Calculated properties

crystal & symmetry & case & experiment & functional & remark & result \\
\hline
Mn3RhN & Pm-3m, #221 & +3.6% (001) biaxial strain, out-of-plane dimension fixed & - & r²SCAN & doubtful & electronic density of states near the Fermi level (within about 0.2 eV) 1.447 states/eV per atom \\
lutetium monoselenide & P6_3mc, #186 & - & LuSe (Fm-3m): volume 21.67 Å³/atom (diffraction) & GGA-PBEsol & - & mean atomic volume 28.0 Å³ per atom \\
ordered InTe0.5S0.5 & Ima2, #46 & uniaxially strained by +2% along [100], zero transverse strain & - & GGA-PBEsol & - & strain energy 2.107 meV per atom; uniaxial stress (tension positive) 1.277 GPa \\
ordered SnS1.75Se0.25 & P3m1, #156 & under uniaxial strain of +3% in the [0001] direction & - & PBEsol+D3(BJ) & - & directionally averaged hole effective mass (harmonic mean) 0.517 m_e \\
FeCoPtNi & Pmm2, #25 & - & - & GGA-PBEsol & - & largest Fe–ligand distance in the first coordination shell 2.611 Å \\
Mo5Ag2 & Fmmm, #69 & -2.25% (001) biaxial strain & - & TPSS & - & calculated E_g 0.00 eV \\
La2ScAlO6 & P4/mmm, #123 & - & - & GGA-PBEsol & - & E_form -3.43 eV atom⁻¹ \\
chromium(III) arsenate & Pnma, #62 & - & - & r²SCAN & - & maximum local spin moment 2.890 μB \\
HfZr2NbO8 & Pmm2, #25 & under uniaxial strain of -3% in the [100] direction & - & GGA-PBEsol & - & a-axis length 3.455 Å; lattice parameter b 3.623 Å; unit-cell parameter c 10.26 Å; density ρ 7.527 g/cc; mean NN distance 2.046 Å; shortest bond length from Hf to its first coordination sphere 2.035 Å \\
vanadium monocarbide & Fm-3m, #225 & fixed TiC cell & unstrained VC (cubic, Fm-3m): Poisson's ratio 0.22 & GGA-PBE & - & single-crystal elastic constant C44 155.7 GPa; Poisson's ratio from the Hill-averaged bulk and shear moduli 0.178; polycrystalline longitudinal elastic wave velocity v_l 8.547 km/s; polycrystalline shear wave velocity 5.350 km/s; Debye temperature from elastic constants 809.2 K \\
SnGeSi2O8 & P3 & +2.4% biaxial strain in the (0001) plane, other dimensions held & - & r²SCAN & - & directionally averaged hole effective mass (harmonic mean) 2.593 m_e; strain energy 3.220 meV per atom; mean biaxial stress (tension positive) 1.491 GPa \\
fluorite-type CoSi2 & Fm-3m & - & Young's modulus 160 GPa, C11 225 GPa (single crystal, 298 K, ultrasonic), C12 138 GPa (single crystal, 298 K, ultrasonic) & GGA-PBE & - & electronic density of states near the Fermi level (within about 0.2 eV) 0.350 states/eV per atom; mean carrier speed at the Fermi energy 7.389 10⁵ m/s; Hill-averaged shear modulus G_H 66.01 GPa; polycrystalline Young's modulus (Hill) 176.4 GPa; single-crystal elastic constant C11 237.9 GPa; single-crystal elastic constant C12 149.6 GPa \\
YSiGeNbS8 & I-4m2, #119 & -3% (001) biaxial strain, out-of-plane dimension fixed & - & MACE-MPA-0 (machine-learned potential) & - & strain energy 16.75 meV per atom; mean biaxial stress (tension positive) -4.380 GPa \\
indium(III) phosphide & R-3m, #166 & - & InP (F-43m): bulk modulus 71.1 GPa & LDA & - & bulk modulus B_0 65 GPa \\
YAl3N4 & Pm-3m, #221 & - & - & HSE & - & calculated E_g 2.67 eV \\
HfSnS2Se2 & P3m1, #156 & P = 1 GPa & - & PBE0@PBE & - & calculated minimum direct energy gap 2.816 eV \\